DFT results

Formula, Symmetry, Case, Functional, Remark, Result, lab value
4H-ZnS, -, -, PW91, -, computed E_g 2.2 eV, band gap = 3.85 eV (4H)
β-Co, -, -, rSCAN, -, N(E) within ~0.2 eV of E_F 0.719 states/eV per atom; mean Fermi velocity ⟨v_F⟩ 5.214 10⁵ m/s; spin polarization ratio near the Fermi energy -66.77 %; maximum local spin moment 1.943 Bohr magnetons, "Co (cubic close-packed (fcc), nanocrystalline, Fm-3m): ordered moment = 1.8 μB (film, 21.6 nm, for Co, 300 K, SQUID magnetometry)"
AlV, P-6m2, (0001) plane strained biaxially by +3%, GGA-PBEsol, -, strain along the (0001) plane normal -1.276 %, -
ScFe2Al10, Cmcm, -, GGA-PBE, -, atomic volume 15 Å3/atom, -
Sc3CoC4, Immm, "-3% uniaxial strain along [100], other dimensions held", r²SCAN, -, nearest-neighbor distance averaged over all atoms 1.858 Å; smallest first-neighbour distance of scandium 2.332 Å; longest Sc–neighbour distance in the first coordination sphere 2.356 Å, -
Cr2GaAs, P21, +6.75% shear strain between [100] and [010], DFT-LDA, -, N(E) within ~0.2 eV of E_F 1.101 states/eV per atom; spin polarization ratio near the Fermi energy 14.58 %; maximum local spin moment 0.668 Bohr magnetons, -
NbCrPbBaO6, F-43m, -, GGA-PBE, -, formation energy per atom -2.3 eV/atom, -
Ni3Co3FeMn, P-4m2, (001) plane strained biaxially by +3.6%, GGA-PBEsol, -, strain along the (001) plane normal -4.305 %, -
Gd3CoAu5, R-3, -, PBE+U, -, "computed E_g sampled on the k-grid (possibly larger than the full-zone gap, set to 0 when less than 0.1 eV) 0.00 eV", -
wurtzite InN, -, (0001) plane strained biaxially by -1.5%, GGA-PBEsol, -, computed E_g 0.0 eV, "unstrained InN (wurtzite, P63mc): band gap = 0.7 eV (298 K, approximate)"
HfZr2SiO8, Cmmm, -, MACE-MPA-0 (machine-learned potential), -, formation energy per atom -3.3 eV/atom, -
Nb2Li2O3Se3, R3, -, SevenNet-l3i5 (machine-learned potential), -, atomic volume 17 Å3/atom, -
AlFeO3, R-3, -, PBE+U, -, maximum local spin moment 4.290 Bohr magnetons, -
PbS2, I4/mcm, (100) plane strained biaxially by +0.5%, GGA-PBEsol, -, total energy per atom referenced to zero strain 0.164 meV per atom; ⟨σ_∥⟩ (tension positive) 0.291 GPa, -
Ti2NbHfO8, Cm, -, SevenNet-l3i5 (machine-learned potential), -, K_0 168 GPa, -
beta-MnSe, -, -, r²SCAN, not the ground state; without LO-TO splitting, highest phonon wavenumber at q = 0 (without LO–TO splitting) 208 1/cm, -
SnSi2O6, C2/c, -, B3LYP, -, computed E_g 5.5 eV, -
PbSi2N4, I-42d, -, GFN1-xTB (tight binding), -, electron effective mass 0.56 m_0, -
VTaC2, P-6m2, -, r²SCAN, -, computed E_g 0.0 eV, -
Ga2NP, P3m1, (0001) plane strained biaxially by -0.5%, DFT-LDA, -, N(E) within ~0.2 eV of E_F 0.082 states/eV per atom; total energy per atom referenced to zero strain 0.574 meV per atom; ⟨σ_∥⟩ (tension positive) -1.204 GPa, -
NiFeO2, C2/m, uniaxial [010] strain of +1%, GGA-PBEsol, -, magnetic moment per atom 0.0 μB/atom, -
Zn2AsBr, R-3m, -, rSCAN, -, N(E) within ~0.2 eV of E_F 0.166 states/eV per atom; mean Fermi velocity ⟨v_F⟩ 7.045 10⁵ m/s, -
NbZrHf2S8, P-3m1, (0001) plane strained biaxially by -3%, GGA-PBE, -, N(E) within ~0.4 eV of E_F 0.197 states/eV per atom, -
NbTaV2O8, Pm, without spin polarization, vdW-DF-C09, doubtful: it includes the strain energy of another functional's geometry, total energy referenced to the ferromagnetically initialised calculation 294.6 meV per V atom, -